Calculations on B2 RuGa (Pm-3m) with revTPSS yield a magnetization M of 0.00 μB/atom.
With BLYP, we obtain for GdAg2 intermetallic (I4/mmm) (remark: in its own antiferromagnetic order) a magnetization M of 0.00 μB/atom.
Calculations on C15 V2Ta (Fd-3m) with r2SCAN+rVV10 yield a magnetization M of 0.00 μB/atom.
Calculations on rocksalt TiN (Fm-3m) with revTPSS yield a magnetization M of 0.00 μB/atom.
Calculations on C15 LaPt2 (Fd-3m) with revPBE yield a magnetization M of 0.00 μB/atom.
With BLYP, we obtain for α-VIr (Cmmm) a magnetization M of 0.00 μB/atom.
With LAK, we obtain for Eu (Im-3m) a magnetization M of 8.41 μB/atom.
Calculations on shandite-type Sn2Co3S2 with PBE0 yield a magnetization M of 0.43 μB/atom. As measured, it has a saturation moment per atom of 0.1314 μB (single crystal, magnetisation).